Formula & Space group & Theory & Volume [Å³/atom] & measured \\
\hline
AlAgTe2 & Pmn21, no. 31 & r²SCAN+SOC & 31 & AlAgTe2 (I-42d): volume 29.31 Å³/atom (diffraction) \\